Task: estimate the DFT-HSE06 result for MgAlGaTe$_4$ (C2).
Answer: calculated band-gap energy 2.31 eV

Task: estimate the N12 result for diamond cubic silicon.
Answer: calculated band-gap energy 0.67 eV
Experiment gives it a band gap of 1.1 eV (diamond cubic).